Li2MgSn in Fm-3m, No. 225 | PET-MAD-S 1.6 (machine-learned potential) (remark: without LO-TO splitting) | highest phonon wavenumber at q = 0 (without LO–TO splitting): 348 cm-1
PbCdSeTe in R3m, -0.8% uniaxial strain along [0001] | LDA (remark: without LO-TO splitting) | highest phonon wavenumber at q = 0 (without LO–TO splitting): 134 cm-1
LuAl2N3 in Immm, No. 71 | MACE-MPA-0 (machine-learned potential) (remark: without LO-TO splitting) | highest phonon wavenumber at q = 0 (without LO–TO splitting): 666 cm-1
SnSiO4 in Cmmm, No. 65, (010) biaxial strain, ε = -1% | rigid-ion Morse (force field) (remark: without LO-TO splitting) | highest phonon wavenumber at q = 0 (without LO–TO splitting): 959 cm-1
Ga2TeSe in P-3m1, No. 164, ε_[1-100] = +0.75%, uniaxial | MACE-MPA-0+D3(BJ) (machine-learned potential) (remark: without LO-TO splitting) | highest phonon wavenumber at q = 0 (without LO–TO splitting): 271 cm-1
GeSi3O8 in C2/m, -2.4% biaxial strain in the (001) plane | PBEsol (remark: without LO-TO splitting) | highest phonon wavenumber at q = 0 (without LO–TO splitting): 919 cm-1
AgCrZrTe4 in P2/m, No. 10 | SevenNet-l3i5 (machine-learned potential) (remark: without LO-TO splitting) | highest phonon wavenumber at q = 0 (without LO–TO splitting): 204 cm-1
Ta2ZnSn in Pmmm, No. 47, (001) biaxial strain, ε = +0.8% | PET-OMAD-S (machine-learned potential) (remark: without LO-TO splitting) | highest phonon wavenumber at q = 0 (without LO–TO splitting): 199 cm-1
indium monotelluride (InTe) in C2/m, No. 12, constrained to the InSe lattice | LDA (remark: without LO-TO splitting) | highest phonon wavenumber at q = 0 (without LO–TO splitting): 224 cm-1
Mg2CuZnO4 in P4mm, No. 99 | MACE-MPA-0 (machine-learned potential) (remark: without LO-TO splitting) | highest phonon wavenumber at q = 0 (without LO–TO splitting): 506 cm-1
Fe2CoPd in P4mm, No. 99 | MACE-MPA-0 (machine-learned potential) (remark: without LO-TO splitting) | highest phonon wavenumber at q = 0 (without LO–TO splitting): 251 cm-1
Al4SbAs3 in Pmm2, No. 25 | PBE+D3(BJ) (remark: without LO-TO splitting) | highest phonon wavenumber at q = 0 (without LO–TO splitting): 378 cm-1
MgSnS2 in P4mm | LDA (remark: without LO-TO splitting) | highest phonon wavenumber at q = 0 (without LO–TO splitting): 381 cm-1
beryllium sulfate (BeSO4) in F-43m, No. 216 | MACE-MPA-0 (machine-learned potential) (remark: without LO-TO splitting) | highest phonon wavenumber at q = 0 (without LO–TO splitting): 1146 cm-1
beta-LiAl in Fd-3m, +2% biaxial strain in the (111) plane, other dimensions held | r2SCAN (remark: without LO-TO splitting) | highest phonon wavenumber at q = 0 (without LO–TO splitting): 366 cm-1
Sb4PO4I in C2/m | MACE-MPA-0 (machine-learned potential) (remark: without LO-TO splitting) | highest phonon wavenumber at q = 0 (without LO–TO splitting): 507 cm-1
FeIrPt2 in Fm-3m, No. 225 | SevenNet-0 (machine-learned potential) (remark: without LO-TO splitting) | highest phonon wavenumber at q = 0 (without LO–TO splitting): 164 cm-1
Sc2TaBiO8 in I-4 | PET-MAD-S 1.6 (machine-learned potential) (remark: without LO-TO splitting) | highest phonon wavenumber at q = 0 (without LO–TO splitting): 783 cm-1
calcite-type sodium nitrate | PBEsol (remark: without LO-TO splitting) | highest phonon wavenumber at q = 0 (without LO–TO splitting): 1412 cm-1 [expt.: NaNO3 (R-3c): highest zone-centre phonon 1384 cm⁻¹ (powder, film, micro-Raman)]
rock salt sodium bromide in Fm-3m, No. 225, -3.6% (001) biaxial strain, out-of-plane dimension fixed | AM05 (remark: without LO-TO splitting) | highest phonon wavenumber at q = 0 (without LO–TO splitting): 165 cm-1 [expt.: NaBr (Fm-3m): highest zone-centre phonon 135 cm⁻¹ (film, far-infrared transmission)]
BaMgAgN in F-43m | PET-OMat-S (machine-learned potential) (remark: without LO-TO splitting) | highest phonon wavenumber at q = 0 (without LO–TO splitting): 160 cm-1
titanium monosilicide (TiSi) in Cmmm, No. 65, (010) biaxial strain, ε = +1.5% | PET-OMat-S (machine-learned potential) (remark: without LO-TO splitting) | highest phonon wavenumber at q = 0 (without LO–TO splitting): 352 cm-1
CoAgGaSb in Pmn2_1, No. 31 | PET-OMat-S (machine-learned potential) (remark: without LO-TO splitting) | highest phonon wavenumber at q = 0 (without LO–TO splitting): 230 cm-1
Ge3Si in P-4m2, No. 115 | PET-OMat-S (machine-learned potential) (remark: without LO-TO splitting) | highest phonon wavenumber at q = 0 (without LO–TO splitting): 384 cm-1
MgZnO2 in P3m1, No. 156, +2% (0001) biaxial strain, out-of-plane dimension fixed | PBE (remark: without LO-TO splitting) | highest phonon wavenumber at q = 0 (without LO–TO splitting): 492 cm-1
CsCl-type LaMg | PET-OMAD-S (machine-learned potential) (remark: without LO-TO splitting) | highest phonon wavenumber at q = 0 (without LO–TO splitting): 191 cm-1
Ce3Ga in Pm-3m, at 1.5 GPa | LDA (remark: without LO-TO splitting) | highest phonon wavenumber at q = 0 (without LO–TO splitting): 152 cm-1
Al5C3N in P6_3/mmc, No. 194, ε_[0001] = +2%, uniaxial | PBEsol (remark: without LO-TO splitting) | highest phonon wavenumber at q = 0 (without LO–TO splitting): 797 cm-1 [expt.: unstrained Al5C3N (P63mc): highest zone-centre phonon 855 cm⁻¹ (powder, Raman backscattering)]
rock-salt ZrN in Fm-3m, -1% biaxial strain in the (001) plane | PBEsol (remark: without LO-TO splitting) | highest phonon wavenumber at q = 0 (without LO–TO splitting): 529 cm-1
lanthanum yttrium oxide (LaYO3) in P-3m1, No. 164, (10-10) biaxial strain, ε = +1% | MACE-MPA-0 (machine-learned potential) (remark: without LO-TO splitting) | highest phonon wavenumber at q = 0 (without LO–TO splitting): 551 cm-1
TaNb3Co12 in Pmm2 | SevenNet-0 (machine-learned potential) (remark: without LO-TO splitting) | highest phonon wavenumber at q = 0 (without LO–TO splitting): 235 cm-1
Zn5Se2Te3 in R3m, No. 160 | Stillinger-Weber (force field) (remark: without LO-TO splitting) | highest phonon wavenumber at q = 0 (without LO–TO splitting): 311 cm-1